Within r²SCAN, Ti5Co7 [P-3m1] is found to have a volume of 12.8 Å³/atom. VRh3Zn2 [Cmmm] was studied in r²SCAN, where its volume equals 13.4 Å³/atom. In the lab, C3H7ClN6 (C2/m) shows a volume of 9.81 Å³/atom (diffraction). C3H7ClN6 [C2/m] was studied in r²SCAN+rVV10, where its volume equals 9.5 Å³/atom. Within r²SCAN+rVV10, Rb3K2As4 [C2/m] is found to have a volume of 33.7 Å³/atom. Within r²SCAN+U+rVV10, KAg2NiCl8 [P-1] is found to have a volume of 25.4 Å³/atom. V6PtSb [Pm-3] was studied in r²SCAN, where its volume equals 14.4 Å³/atom. Within r²SCAN, SrPdCu2 [Pmmn] is found to have a volume of 20.1 Å³/atom. Within r²SCAN, Y3Rh4In7 [C2/m] is found to have a volume of 21.4 Å³/atom.